{"formula": "InMg14Zn", "sg": "Amm2, No. 38", "xc": "revTPSS", "remark": "doubtful: it includes the strain energy of another functional's geometry", "enthalpy of formation [eV/atom]": -0.01}
{"formula": "IrRhCu6", "sg": "P-6m2", "case": "at 12 GPa", "xc": "DFT (LDA)", "density of states within about 0.2 eV of the Fermi energy [states/eV per atom]": 0.862}
{"formula": "GaI3O9", "sg": "P6_3, No. 173", "case": "+3.6% biaxial (0001) strain at constant perpendicular cell length", "xc": "DFT (PBE)", "strain energy Es [meV per atom]": 8.021, "average in-plane stress (tensile positive) [GPa]": 2.449}
{"formula": "Al3N6Sc2Y", "sg": "C2/m, No. 12", "case": "biaxial ε∥ = -2%, (001) plane", "xc": "DFT (PBEsol)", "lattice parameter a [Å]": 5.180, "unit-cell parameter b [Å]": 9.242, "c [Å]": 5.301, "volumetric mass density [g/cc]": 4.699, "mean nearest-neighbor separation [Å]": 2.037, "distance from yttrium to the closest atom in its first coordination shell [Å]": 2.258}
{"formula": "Na", "sg": "Im-3m, No. 229", "xc": "DFT (PBE)", "bulk modulus B [GPa]": 8, "expt.": "bulk modulus 6.8 GPa (isothermal)"}
{"formula": "HfNb2O9Pb3", "sg": "Cmmm, No. 65", "case": "-3% biaxial (001) strain at constant perpendicular cell length", "xc": "MACE-MPA-0 (machine-learned potential)", "strain energy Es [meV per atom]": 34.25, "average in-plane stress (tensile positive) [GPa]": -14.18}
{"formula": "Ru5TiW4", "sg": "P4/mmm, No. 123", "case": "biaxial ε∥ = +0.8%, (001) plane", "xc": "DFT (PBEsol)", "volume per atom [A^3/atom]": 14.6}
{"formula": "alpha-N4Si3", "sg": "P31c, No. 159", "case": "biaxial ε∥ = -2.4%, (0001) plane", "xc": "r2SCAN+D3(BJ)-ATM", "calculated energy gap [eV]": 5.80, "expt.": "unstrained N4Si3 (P31c): optical gap 5.6 eV (powder, diffuse reflectance edge)"}
{"formula": "B2NP", "sg": "P-6m2, No. 187", "xc": "DFT (LDA)", "mh* (harmonic average over directions) [m_0]": 0.110}
{"formula": "SeTeZn2", "sg": "P3m1, No. 156", "xc": "MACE-MPA-0 (machine-learned potential)", "remark": "without LO-TO splitting", "top zone-centre optical mode [cm⁻¹]": 189}
{"formula": "HfTiO4", "sg": "I-4m2", "case": "+2.4% biaxial strain in the (001) plane", "xc": "DFT (PBEsol)", "effective mass of electrons [m_0]": 0.72}
{"formula": "InO3Sc", "sg": "P3m1, No. 156", "xc": "GW (G₀W₀@PBE)", "calculated minimum direct band gap [eV]": 3.093}
{"formula": "Mg2TiSiO6", "sg": "R3", "case": "-1.6% biaxial strain in the (10-10) plane", "xc": "mBJ", "remark": "doubtful", "effective mass of electrons [m_0]": 3.66}
{"formula": "Al2Ga2O8Sn", "sg": "C2/m, No. 12", "case": "biaxial ε∥ = +2%, (001) plane", "xc": "DFT (PBEsol)", "strain energy Es [meV per atom]": 8.153, "average in-plane stress (tensile positive) [GPa]": 6.198}
{"formula": "BaMn3Cr4O12", "sg": "Im-3", "xc": "DFT (r2SCAN)", "net magnetic moment μ [μB/atom]": 1.15}
{"formula": "ITa2", "sg": "C2/m, No. 12", "xc": "DFT (r2SCAN)", "volume per atom [A^3/atom]": 21.4}